C4H13GaN2 (P-1): calculated and measured properties

Volume
- calculated, HSE06+D3: 8.405 Å³/atom
- calculated, r²SCAN+rVV10: 8.228 Å³/atom
- calculated, rVV10: 8.308 Å³/atom
- expt.: 9.65 Å³/atom (213 K, diffraction)